Ti5TaAl2C4 in P-3m1 by HISS -> calculated Eg 0.00 eV
TiSnTe4 in P3m1, trigonal, +0.75% biaxial strain in the (0001) plane by r2SCAN+rVV10 -> calculated Eg 0.00 eV
β-LiAl in Fd-3m, +0.75% biaxial strain in the (110) plane by HSE12 -> calculated Eg 0.00 eV [observed: unstrained LiAl (NaTl type, Fd-3m): band gap = 0 eV (metallic, no gap)]
CaPbC4N4S4 in C2, monoclinic by HSE -> calculated Eg 3.78 eV
SiC in Imm2, orthorhombic by r²SCAN -> calculated Eg 0.51 eV [observed: SiC (2H, P63mc): band gap = 3.2 eV]
MnCrB2 in Amm2, orthorhombic by AM05 -> calculated Eg 0.00 eV
SrGeS2 in R-3m, rhombohedral by DFT-LDA -> calculated Eg 1.57 eV
ordered In0.25Ga0.75P0.5As0.5 in P-4m2, tetragonal by HSE12 -> calculated Eg 1.79 eV
YTaGe in P4/nmm, tetragonal by HISS+SOC -> calculated Eg 0.00 eV
GaAl2N3 in P3m1, trigonal, -3% uniaxial strain along [0001], other dimensions held by r2SCAN0 -> calculated Eg 5.47 eV [observed: GaAl2N3 (alloy, P63mc): band gap = 4.87 eV (film, optical transmittance and reflectance)]
α-ThSi2-type LaGe2 in I41/amd by DFT-LDA -> calculated Eg 0.00 eV [observed: band gap = 0 eV (ThSi2 type (tI12), a metal, no gap)]
PrMn2GeSi in I4mm, tetragonal by HSE -> calculated Eg 0.00 eV
ordered Sc0.75In0.25N in I4/mmm, tetragonal by evGW@r2SCAN -> calculated Eg 1.96 eV
CaLa2Te3 in P-3m1 by HSE -> calculated Eg 0.00 eV
SbAlO3 in R3m, rhombohedral by r²SCAN -> calculated Eg 3.62 eV
TlPSSe2 in Immm, orthorhombic by B3PW91 -> calculated Eg 2.56 eV
AgIr2CuAl4 in P4mm, tetragonal by PBEsol+SOC -> calculated Eg 0.00 eV
Ag2CuSn in Imm2, orthorhombic by HSE12s -> calculated Eg 0.00 eV
Bi2ScAlO6 in R3, rhombohedral, +1.5% biaxial strain in the (0001) plane by HSE -> calculated Eg 4.16 eV
Na2RaSnSe4 in I-42m, tetragonal by HSE -> calculated Eg 2.76 eV
CaLaAgSe3 in P21/m, monoclinic, on the lattice of CaLaAgTe3 by HISS+SOC -> calculated Eg 2.30 eV
MgAl3 in Pm-3m, cubic, on the lattice of MgGa3 by HISS+SOC -> calculated Eg 0.00 eV
NaAgLiSb in P63mc, hexagonal, +1% biaxial strain in the (0001) plane, other dimensions held by HSE -> calculated Eg 0.37 eV
Mg5ZnS3Se3 in R3, rhombohedral by PBE0 -> calculated Eg 4.26 eV
B27 TiSi, +1.6% biaxial strain in the (100) plane, other dimensions held by SCAN -> calculated Eg 0.00 eV [observed: unstrained TiSi (Pnma): band gap = 0 eV (metallic, no gap)]
Ru3CuAl4 in P4/mmm, tetragonal by HSE -> calculated Eg 0.00 eV
Al2STe2 in Imm2, orthorhombic, on the lattice of Ga2STe2 by DFT-LDA -> calculated Eg 2.27 eV
NbNi in P4/mmm by HSE -> calculated Eg 0.00 eV
Mg2ZnN2 in I4/mmm, tetragonal by PBE0-1/3 -> calculated Eg 2.61 eV
ordered Rb3AuI0.5Br1.5 in C2, monoclinic by DD-r2SCANH -> calculated Eg 5.20 eV
PdNiGeSi in Pmn21, orthorhombic by GGA-PBEsol -> calculated Eg 0.00 eV
KHBr2 in R-3m, rhombohedral, -3.6% uniaxial strain along [1-100], other dimensions held by HSE -> calculated Eg 5.66 eV